* strontium calcium bismuth oxide Sr2Ca2Bi2O (I4/mmm, No. 139): r2SCAN + SOC (remark: The undoped crystal's own electrons and holes change the coefficient by 10 μV/K or more up to 10¹⁸ per cm³ at 900 K, and the second set's often at heavier doping and lower temperature too. Those values hang on the gap, and on giving electrons and holes the same relaxation time. r2SCAN usually makes a gap too narrow. HSE06 gives these bands a gap of 0.76 eV) intrinsic Seebeck coefficient at 300 K -90 μV/K, intrinsic Seebeck coefficient at 600 K -46 μV/K, intrinsic Seebeck coefficient at 900 K -28 μV/K
* Cr2PO4I (P21/c, No. 14), for T = 600 K: r2SCAN+U median mean free path of heat carriers 2.4 nm, median heat-carrier speed 2.0 km s⁻¹, median lifetime of heat-carrying phonons 1.7 ps
* MgCaBaAsP (Cmc21, No. 36): r2SCAN and r2SCAN+rVV10 (remark: signs depend on the cell's orientation) linear electrooptic coefficient r33 (electronic only) 2.81 pm/V, linear electrooptic coefficient r13 (electronic only) 0.28 pm/V, linear electrooptic coefficient r42 (electronic only) 0.03 pm/V, linear electrooptic coefficient r23 (electronic only) 0.03 pm/V, linear electrooptic coefficient r51 (electronic only) 0.28 pm/V
* niobium(V) oxybromide (P-421m, No. 113), electrons: HSE06 + SOC (remark: The electrons are so heavy that they may hop rather than move in bands, which the calculation assumes) thermoelectric power at 900 K and a carrier density of 1e+18 cm⁻³ -799 μV/K, thermoelectric power at 900 K and a carrier density of 1e+19 cm⁻³ -601 μV/K, thermoelectric power at 900 K and a carrier density of 1e+20 cm⁻³ -403 μV/K, thermoelectric power at 900 K and a carrier density of 1e+21 cm⁻³ -212 μV/K
* SrPtGe (P213), holes: HSE06 + SOC max. power factor/τ (T = 300 K) 0.89 ×10¹⁰ W/(m K² s), max. power factor/τ (T = 600 K) 3.3 ×10¹⁰ W/(m K² s), max. power factor/τ (T = 900 K) 6.7 ×10¹⁰ W/(m K² s)
* Ba4BiInO8 (Cmmm), holes: r2SCAN + SOC thermoelectric power at 900 K and a carrier density of 1e+18 cm⁻³ 800 μV/K, thermoelectric power at 900 K and a carrier density of 1e+19 cm⁻³ 602 μV/K, thermoelectric power at 900 K and a carrier density of 1e+20 cm⁻³ 404 μV/K, thermoelectric power at 900 K and a carrier density of 1e+21 cm⁻³ 212 μV/K
* RbBiSiS4 (P21/c): r2SCAN+rVV10 and r2SCAN ν of the strongest IR band 554 1/cm, band strength A of the most intense IR absorption 532 km/mol, total IR intensity 2945 km/mol, highest infrared-active longitudinal optical mode frequency 579 1/cm
* Sc4SbS2 (Cmcm): r2SCAN meta-GGA atomic volume 20.4 Å^3/atom
* Sc2S3 (Pnma): r2SCAN meta-GGA root-mean-square displacement of Sc along one axis at 298 K 0.095 Å, root-mean-square displacement of S along one axis at 298 K 0.095 Å
* LiCrW2O8 (C2/c): r2SCAN+U lattice vibrational free energy at 50 K 76 meV atom⁻¹, lattice vibrational free energy at 100 K 75 meV atom⁻¹, lattice vibrational free energy at 200 K 68 meV atom⁻¹, lattice vibrational free energy at 298 K 54 meV atom⁻¹, lattice vibrational free energy at 600 K -23 meV atom⁻¹, lattice vibrational free energy at 1000 K -179 meV atom⁻¹
* AgCuAl2Te4 (I-4): r2SCAN and r2SCAN+rVV10 εs 9.8
* EuPt2 (Fd-3m): r2SCAN meta-GGA atomic volume 19.4 Å^3/atom; vs expt.: volume 18.59 Å³/atom (diffraction)
* magnesium telluride (P42/mnm, No. 136): r2SCAN+rVV10 formation energy from the elements -0.99 eV per atom; vs expt.: MgTe (P63mc): formation enthalpy -208 kJ/mol (powder, tabulated experimental enthalpy)
* gallium vanadium molybdenum oxide Ga2VMoO6 (C2/c, No. 15), for T = 300 K: r2SCAN+U phononic part of the thermal conductivity 13 W/m-K, κL (isotopically pure) 13 W/m-K, polycrystalline lattice thermal conductivity (100 nm grain size) 7.0 W/m-K, lattice thermal diffusivity αL 5.2 mm²/s, isochoric heat capacity Cv 2.50 MJ/(m³ K), heat-capacity-weighted anharmonic phonon linewidth as a percentage of frequency 1.0
* CuLaTeS (P21/c, No. 14), holes: HSE06 + SOC thermoelectric power at 600 K and a carrier density of 1e+18 cm⁻³ 505 μV/K, thermoelectric power at 600 K and a carrier density of 1e+19 cm⁻³ 314 μV/K, thermoelectric power at 600 K and a carrier density of 1e+20 cm⁻³ 162 μV/K, thermoelectric power at 600 K and a carrier density of 1e+21 cm⁻³ 58 μV/K
* rubidium lutetium sulfide RbLuS2 (R-3m, No. 166), electrons: HSE06 + SOC max. power factor/τ (T = 300 K) 12 ×10¹⁰ W/(m K² s), max. power factor/τ (T = 600 K) 33 ×10¹⁰ W/(m K² s), max. power factor/τ (T = 900 K) 59 ×10¹⁰ W/(m K² s)
* Zr3PbO4F6 (Fm-3m, No. 225), for T = 300 K: r2SCAN meta-GGA frequency at which the normalised accumulated lattice thermal conductivity reaches 50% 97 1/cm, frequency at which the normalised accumulated lattice thermal conductivity reaches 90% 272 1/cm
* ordered GeTe0.5Se0.5 (Pm, No. 6), for T = 300 K: r2SCAN+rVV10 a-axis lattice thermal conductivity 2.0 W/m-K, κ_lat (b axis) 3.8 W/m-K, lattice thermal conductivity along the c axis 2.1 W/m-K; vs expt.: GeTe0.5Se0.5 (alloy, R3m): thermal conductivity 1 W/(m K) (300 K, less the electrons' part)
* BiYCaSrO6 (P-1, No. 2), electrons: r2SCAN + SOC thermoelectric power at 300 K and a carrier density of 1e+18 cm⁻³ -472 μV/K, thermoelectric power at 300 K and a carrier density of 1e+19 cm⁻³ -281 μV/K, thermoelectric power at 300 K and a carrier density of 1e+20 cm⁻³ -133 μV/K, thermoelectric power at 300 K and a carrier density of 1e+21 cm⁻³ -54 μV/K
* uranyl difluoride (R-3m, No. 166), holes: r2SCAN + SOC thermoelectric power at 600 K and a carrier density of 1e+18 cm⁻³ 752 μV/K, thermoelectric power at 600 K and a carrier density of 1e+19 cm⁻³ 554 μV/K, thermoelectric power at 600 K and a carrier density of 1e+20 cm⁻³ 357 μV/K, thermoelectric power at 600 K and a carrier density of 1e+21 cm⁻³ 171 μV/K
* copper hafnium sulfide Cu4HfS4 (I-42m, No. 121), holes: HSE06 + SOC thermoelectric power at 600 K and a carrier density of 1e+18 cm⁻³ 811 μV/K, thermoelectric power at 600 K and a carrier density of 1e+19 cm⁻³ 613 μV/K, thermoelectric power at 600 K and a carrier density of 1e+20 cm⁻³ 416 μV/K, thermoelectric power at 600 K and a carrier density of 1e+21 cm⁻³ 226 μV/K
* cesium hexaiodoplatinate (Fm-3m, No. 225), electrons: r2SCAN + SOC (remark: The undoped crystal's own electrons and holes change the coefficient by 10 μV/K or more up to 10¹⁸ per cm³ at 600 K and up to 10¹⁹ at 900 K, and the second set's often at heavier doping and lower temperature too. Those values hang on the gap, and on giving electrons and holes the same relaxation time. r2SCAN usually makes a gap too narrow. HSE06 gives these bands a gap of 1.04 eV) thermoelectric power at 900 K and a carrier density of 1e+18 cm⁻³ -217 μV/K, thermoelectric power at 900 K and a carrier density of 1e+19 cm⁻³ -286 μV/K, thermoelectric power at 900 K and a carrier density of 1e+20 cm⁻³ -219 μV/K, thermoelectric power at 900 K and a carrier density of 1e+21 cm⁻³ -64 μV/K
* AgInGeTe4 (I-4), at 300 K: r2SCAN+rVV10 a-axis lattice thermal conductivity 2.4 W/m-K, κ_lat (b axis) 2.4 W/m-K, lattice thermal conductivity along the c axis 1.9 W/m-K
* perovskite TiNdO3, for T = 600 K: r2SCAN+U upper cut-off frequency enclosing 50% of the integrated spectral thermal conductivity κ(ω) for 100 nm grains 73 1/cm, upper cut-off frequency enclosing 90% of the integrated spectral thermal conductivity κ(ω) for 100 nm grains 334 1/cm